ScGaN2 in P3m1 by HSE06 → computed band gap 3.3 eV
ordered W0.5Mo0.5Te2 in #164, (0001)-plane biaxial strain: +1.5% by HSE06@PBE → computed band gap 1.1 eV
PdFeGaAl in #99 by PBEsol → computed band gap 0.0 eV
MnZrO3 in #148, uniaxial [1-100] strain of +1.6%, laterally clamped by PBEsol → computed band gap 1.9 eV
dibismuth tritelluride, two-dimensional crystal by r2SCAN+D3(BJ) → computed band gap 1.3 eV
dibismuth triselenide in #62, (100)-plane biaxial strain: +2% by HSE06@PBE → computed band gap 1.3 eV [measured: unstrained Bi2Se3 (trigonal layered, R-3m): band gap 0.2 eV (optical measurement)]
In3Ga2AlP6 in #8, -1% strain applied along the [100] axis by PBE0@PBE → computed band gap 2.4 eV
BaAg2TiSe4 in #23, (010)-plane biaxial strain: -1% by PBE → computed band gap 0.3 eV
ordered Cs0.5Rb0.5CaCl3 in #123, at the lattice parameters of CsRbPb2Cl6 by PBEsol → computed band gap 4.7 eV
ordered Al0.25In0.75P0.25As0.75 in #6, P = 6 GPa by LAK → computed band gap 1.6 eV
CaPt2 in #227, at the lattice parameters of CaAl2 by TPSS → computed band gap 0.0 eV
ordered Si0.5Ge0.25Sn0.25 in #25, (001)-plane biaxial strain: +1% by LDA → computed band gap 0.0 eV
GeSi2O6 in #15, at the lattice parameters of SnSi2O6 by PBE → computed band gap 2.9 eV
Ru2Co2CuAl3 in P2/m, +3% biaxial strain in the (001) plane by WC → computed band gap 0.0 eV
VSnSe3S, sheet, -0.8% biaxial strain in its plane by PBE → computed band gap 0.0 eV
CaSrTi2O6 in Amm2 by PBE0 → computed band gap 4.3 eV
ZrSi2O6 in #21, (100)-plane biaxial strain: -4.5% by HSE06@PBE → computed band gap 6.7 eV
titanium(IV) oxide, two-dimensional crystal by HSE06 → computed band gap 4.5 eV
indium gallium zinc oxide in #160, uniaxial [1-100] strain of +1.5%, laterally clamped by AM05 → computed band gap 1.1 eV [measured: unstrained InGaZnO4 (R-3m): band gap 3.5 eV (single crystal)]
GeHfCSn in #156 by PBEsol → computed band gap 0.0 eV
Tl3VSe4 in #217, (001)-plane biaxial strain: -3% by LDA → computed band gap 1.2 eV
Cd3Zn3S5Se in #156, +3% strain applied along the [11-20] axis by HSE06@PBE → computed band gap 2.1 eV
ordered W0.5Mo0.5O3 in #129, (001)-plane biaxial strain: +0.5% by PBE → computed band gap 0.2 eV
ordered Si0.5Ge0.5 in #186, P63mc symmetry prior to optimization by rVV10 → computed band gap 0.3 eV [measured: Si0.5Ge0.5 (alloy, amorphous): optical gap 1.45 eV (film, hydrogenated a-Si,Ge:H, about 50 at.% Ge, glow discharge, Tauc plot)]